DFT results

compound	symmetry	system	functional	remark	result	observed
CoNi3Si8	Cmmm	+1.5% uniaxial strain along [001]	GFN1-xTB (tight binding)	-	volume 14.6 Å³/atom	-
Sb4SeTe5	Cm	at 2 GPa	r²SCAN+D3(BJ)	-	longest distance from Sb to its first shell of neighbours 3.251 Å; change in volume -7.525 %	-
intermetallic TaAl2	P6222	P = 4 GPa	DFT-PBEsol	-	volume 16.0 Å³/atom	-
copper indium gallium oxide (Cu4In3GaO8)	P2/m	-	DFT-PBEsol	-	lattice constant a 5.594 Å; lattice constant b 3.222 Å; lattice constant c 11.52 Å; density 6.366 g/cm³; mean distance to the nearest neighbour 1.903 Å; β of the conventional cell 90.30 °	-
rock-salt PbSe	Fm-3m	-	rSCAN	-	longitudinal speed of sound in a polycrystal 3.361 km/s; transverse speed of sound in a polycrystal 1.919 km/s; elastic Debye temperature 205.6 K	longitudinal speed of sound 3220 m/s (NaCl type), transverse speed of sound 1750 m/s (300 K, ultrasonic pulse-echo), Debye temperature 144 K
cesium platinum cobalt fluoride (CsPtCoF5)	Imma	-	PBE+U	-	net moment 0.00 μB/atom	-
Ga2PAs	R3m	on the lattice of In2PAs	GFN1-xTB (tight binding)	-	lowest optical phonon at the zone centre (negative if imaginary) 47.17 cm⁻¹	-
Cd1 Hg3 Mg1 Te6 Zn1	P1	+3.6% [010] uniaxial strain	DFT-r2SCAN	-	theoretical smallest direct gap 0.431 eV	-
intermetallic InGaBi2	P-4m2	-	PET-OMat-S (machine-learned potential)	-	volume 37.1 Å³/atom	-
Cu1 Sb1 Se2	R3m	P = 0.5 GPa	DFT-PBE	-	density of states within about 0.2 eV of the Fermi level 0.428 states/eV per atom; mean Fermi velocity 3.539 10⁵ m/s	-
Al1 N1 O4	P3221	-	DFT-r2SCAN	-	energy relative to the P3121 structure 0.00 meV/atom	-
O3 Pb1 Si1	Pm-3m	(111) in-plane biaxial strain of -0.8%	HSE06@PBE	-	theoretical smallest direct gap 4.253 eV	-
cesium silver yttrium chloride (Cs2AgYCl6)	P4/mmm	-	PET-MAD-S 1.6 (machine-learned potential)	-	elastic constant C44 7.20 GPa; Poisson's ratio (Hill average) 0.279; longitudinal speed of sound in a polycrystal 3.268 km/s; transverse speed of sound in a polycrystal 1.809 km/s; elastic Debye temperature 189.1 K	-
KScPb2Se6	Amm2	-	DFT-r2SCAN	-	energy of formation -0.78 eV/atom	-
intermetallic CrMnPt2Cd2	R3m	-	DFT-PBE	not the ground state	net moment 1.42 μB/atom	-
GeSi3	P-4m2	-	GW (G₀W₀@PBE)	-	theoretical band gap 0.87 eV	-
Al4 P3 Sb1	Cm	[010], [001] shear strain component = +1.2%	GFN1-xTB (tight binding)	-	energy relative to the unstrained cell 0.345 meV/atom; shear stress 0.420 GPa	-
calcium zinc antimonide (CaZn2Sb2)	P-3m1	P = 2 GPa	DFT-PBEsol	-	volume 23.9 Å³/atom	CaZn2Sb2 (P-3m1) at ambient pressure: volume 25.50 Å³/atom (diffraction)
lanthanum niobium oxide (LaNbO4)	P-4m2	-	DFT-r2SCAN	-	hole mass (harmonic mean over directions) 5.985 m_e	-
B2 O6 Pb1 Si1	R-3	-	DFT-PBEsol	-	energy of formation -2.32 eV/atom	-
GeSb2Te4	-	sheet	DFT (LDA)	doubtful	electron affinity 5.03 eV	-
lead zirconium tin oxide (Pb2ZrSnO6)	P4/mmm	in the unit cell of Pb2TiSnO6	DFT-PBEsol	-	mean distance to the nearest neighbour 2.155 Å; mean distance from the Zr site to its 6 nearest neighbours 2.009 Å	-
Ti2Nb3CrN6	P3m1	-	rev-vdW-DF2	-	net moment 0.17 μB/atom	-
WNiSi4	C2/m	-	PET-OMat-S (machine-learned potential)	-	lowest optical phonon at the zone centre (negative if imaginary) 87.53 cm⁻¹	-
cubic SrSnO3	-	-	DFT-PBEsol	-	density 6.333 g/cm³; mean distance to the nearest neighbour 2.196 Å; lattice constant a 4.055 Å; mean distance from the Sr site to its 5 nearest neighbours 2.867 Å	SrSnO3 (perovskite, Pnma): density 6.434 g/cm³ (from unit-cell volume)
lead zirconium titanium oxide (Pb2ZrTiO6)	Pmm2	P = 15 GPa	DFT-r2SCAN	-	lattice constant a 3.937 Å; lattice constant b 7.813 Å; lattice constant c 4.073 Å; density 8.609 g/cm³; mean distance to the nearest neighbour 2.023 Å; shortest distance from Zr to its first shell of neighbours 1.941 Å	-
RbAgCl2	P4/mmm	-	vdW-DF	-	volume 31.3 Å³/atom	-
C4 Hf4 O1 Zr1	R3m	+0.8% [1-100] uniaxial strain	optB88-vdW	-	density of states within about 0.2 eV of the Fermi level 0.274 states/eV per atom	-
Ga2In3BN6	Cm	-	DFT-PBE	-	mean electron mass 0.09 m_e	-
Pb3 S2 Se1	I4/mmm	(001) in-plane biaxial strain of -1%	PET-OMat-S (machine-learned potential)	-	lowest optical phonon at the zone centre (negative if imaginary) 14.24 cm⁻¹	-
Al1 B2 N3	Fmm2	-	rVV10	-	volume 10.5 Å³/atom	-
PdNi3Ge2Si2	Pm	-	DFT-PBE	-	volume 13.7 Å³/atom	-